When Cu<sub>2</sub>ZnSiS<sub>2</sub>Se<sub>2</sub> (C2, No. 5) is calculated with hybrid DFT (HSE06) (remark: without LO-TO splitting), the highest zone-center phonon is 496 cm⁻¹.

When CsKRb<sub>2</sub>Li<sub>4</sub>Te<sub>4</sub> (I4mm, No. 107) (-1.5% biaxial strain parallel to (001)) is calculated with DFT (r2SCAN) (remark: without LO-TO splitting), the highest zone-center phonon is 325 cm⁻¹.

When RhIn<sub>2</sub> (Fm-3m, No. 225) is calculated with hybrid DFT (HSE06) (remark: without LO-TO splitting), the highest zone-center phonon is 163 cm⁻¹.

We ran DFT (r2SCAN) on MgCu<sub>2</sub>PbTe<sub>4</sub> (I-42m, No. 121) (remark: without LO-TO splitting) and found that its highest zone-center phonon is 272 cm⁻¹.

When PdPt<sub>5</sub>Ag<sub>2</sub> (Immm, No. 71) (uniaxial [001] strain of +1.6%, laterally clamped) is calculated with DFT (r2SCAN) (remark: without LO-TO splitting), the highest zone-center phonon is 207 cm⁻¹.

We ran rev-vdW-DF2 on BiSeI (C2/m, No. 12) (remark: without LO-TO splitting) and found that its highest zone-center phonon is 174 cm⁻¹. Experimentally, BiSeI (Pnma) has a highest zone-centre phonon of 181 cm⁻¹ (film, Raman).

We ran AM05 on VC<sub>2</sub> (P6/mmm, No. 191) (cell parameters taken from VB<sub>2</sub>) (remark: without LO-TO splitting) and found that its highest zone-center phonon is 400 cm⁻¹.

We ran GFN1-xTB (tight binding) on 2H-Si (remark: without LO-TO splitting) and found that its highest zone-center phonon is 439 cm⁻¹. In the lab, Si (P63/mmc) shows a highest zone-centre phonon of 516 cm⁻¹ (4-layer polytype, powder, Raman at room temperature).

We ran HSE06+D3(BJ) on CuSiO3 (Pmma) (-0.5% biaxial strain in the (001) plane) (remark: not the ground state; without LO-TO splitting) and found that its highest zone-center phonon is 1119 cm⁻¹.

We ran DFT-PBEsol on Si2N2O (Cmc21) (-1% uniaxial strain along [001]) (remark: without LO-TO splitting) and found that its highest zone-center phonon is 1059 cm⁻¹.

We ran PET-OMAD-S (machine-learned potential) on MgTi<sub>2</sub>Ir (Fm-3m, No. 225) (remark: without LO-TO splitting) and found that its highest zone-center phonon is 344 cm⁻¹.

We ran vdW-DF3-opt1 on CdI2-type PtO<sub>2</sub> (remark: without LO-TO splitting) and found that its highest zone-center phonon is 562 cm⁻¹. In experiments on PtO2 (P-3m1), the highest zone-centre phonon is 560 cm⁻¹ (α, Eg, highest of Raman-active modes only, Raman scattering).

When FrK<sub>3</sub>Br<sub>4</sub> (Cmmm, No. 65) (cell parameters taken from FrK<sub>3</sub>Cl<sub>4</sub>) is calculated with hybrid DFT (HSE06) (remark: without LO-TO splitting), the highest zone-center phonon is 160 cm⁻¹.

When Pt<sub>3</sub>TeS<sub>5</sub> (Cm, No. 8) (under uniaxial strain of +3% in the [010] direction) is calculated with r2SCAN+D3(BJ) (remark: without LO-TO splitting), the highest zone-center phonon is 358 cm⁻¹.

We ran DFT-PBEsol on CdZn2Te3 (Cc) (-0.75% biaxial strain in the (001) plane) (remark: without LO-TO splitting) and found that its highest zone-center phonon is 187 cm⁻¹.

When NaCd<sub>2</sub>AlS<sub>4</sub> (I-42m, No. 121) is calculated with vdW-DF3-opt2 (remark: without LO-TO splitting), the highest zone-center phonon is 435 cm⁻¹.

We ran SevenNet-l3i5 (machine-learned potential) on NbMoSi4 (C2/m) (at 3 GPa) (remark: without LO-TO splitting) and found that its highest zone-center phonon is 464 cm⁻¹.

We ran SevenNet-l3i5 (machine-learned potential) on SrMg<sub>2</sub>Rh (R3m, No. 160) (remark: without LO-TO splitting) and found that its highest zone-center phonon is 302 cm⁻¹.

When ZrVC (Cmmm, No. 65) is calculated with PET-MAD-S 1.6 (machine-learned potential) (remark: without LO-TO splitting), the highest zone-center phonon is 668 cm⁻¹.

When V<sub>2</sub>CuAl (P4/mmm, No. 123) is calculated with HISS (remark: without LO-TO splitting), the highest zone-center phonon is 380 cm⁻¹.

When Mg<sub>2</sub>Hg<sub>2</sub>SSe<sub>3</sub> (P3m1, No. 156) (cell parameters taken from Cd<sub>2</sub>Hg<sub>2</sub>SSe<sub>3</sub>) is calculated with MACE-MPA-0 (machine-learned potential) (remark: without LO-TO splitting), the highest zone-center phonon is 307 cm⁻¹.

We ran SevenNet-0 (machine-learned potential) on Ca3Ta2O8 (R-3m) (remark: without LO-TO splitting) and found that its highest zone-center phonon is 887 cm⁻¹.

When NiPt<sub>3</sub> (Pmmm, No. 47) is calculated with DFT (r2SCAN) (remark: without LO-TO splitting), the highest zone-center phonon is 196 cm⁻¹.

We ran DFT (r2SCAN) on In2S3 (C2/m) (remark: without LO-TO splitting) and found that its highest zone-center phonon is 311 cm⁻¹. Experimentally, In2S3 (beta, I41/amd) has a highest zone-centre phonon of 368 cm⁻¹ (300 K, Raman).